DFT results

BaSrZrNbO6 [P4mm]; DFT-r2SCAN; formation energy -3.3 eV atom⁻¹
Y3Te2 [R-3m]; DFT-r2SCAN; formation energy -1.2 eV atom⁻¹
HgSbP [P3m1]; r²SCAN+rVV10; formation energy 0.1 eV atom⁻¹
Mg2CdSe3 [Cc]; r²SCANh; formation energy -1.3 eV atom⁻¹
strontium orthoplumbate [Pbam]; DFT-r2SCAN; formation energy -2.3 eV atom⁻¹; vs observed: formation enthalpy -1565 kJ/mol (powder, 298.15 K, isoperibol solution calorimetry in 6M HCl)
alpha-neodymium(III) sulfide; DFT-r2SCAN; formation energy -2.4 eV atom⁻¹; vs observed: formation enthalpy -1125.5 kJ/mol (orthorhombic, 298 K)
scheelite-type lithium gadolinium molybdate [I-4]; r²SCAN+U; formation energy -2.5 eV atom⁻¹
Sc2Hf3N4 [C2/m]; DFT-r2SCAN; formation energy -1.8 eV atom⁻¹
Y5GaTe5 [C2/m]; DFT-HSE06; formation energy -1.5 eV atom⁻¹
CaCdW2O8 [I-4]; DFT-r2SCAN; formation energy -2.5 eV atom⁻¹
Hg3V2O8 [Cmce]; DFT-HSE06; formation energy -1.4 eV atom⁻¹
TbBS3 [Pna21]; DFT-r2SCAN; formation energy -1.4 eV atom⁻¹
graţianite (Bi2MnS4); r²SCAN+rVV10; formation energy -0.6 eV atom⁻¹
Ag2CdSiSe4 [I-42m]; r²SCAN+rVV10; formation energy -0.4 eV atom⁻¹
Ba4Zr3O10 [I4/mmm]; r²SCAN+rVV10; formation energy -3.6 eV atom⁻¹
CsTlO2 [R-3m]; r²SCAN+rVV10; formation energy -1.1 eV atom⁻¹
Rb2Cd2Si2O7 [C2/c]; r²SCAN+rVV10; formation energy -2.3 eV atom⁻¹
NbO2I [Pnma]; r²SCAN+D4; formation energy -2.2 eV atom⁻¹
Dy2Sn2O7 [Fd-3m]; r²SCAN0; formation energy -2.9 eV atom⁻¹; vs observed: formation enthalpy -3072 kJ/mol (drop solution calorimetry with the oxides' enthalpies)
Sr2IrGa [R3m]; DFT-r2SCAN; formation energy -0.5 eV atom⁻¹
ZnTeO4 [P2/c]; DFT-r2SCAN; formation energy -1.3 eV atom⁻¹
Ag2InAlSe4 [I-4]; HSE06+D3; formation energy -0.6 eV atom⁻¹
Pt3Si [C2/m]; DFT-r2SCAN; formation energy -0.5 eV atom⁻¹; vs observed: Pt3Si (phase not stated): formation enthalpy -211 kJ/mol (298 K)
LaAu [Cmcm]; DFT-r2SCAN; formation energy -0.9 eV atom⁻¹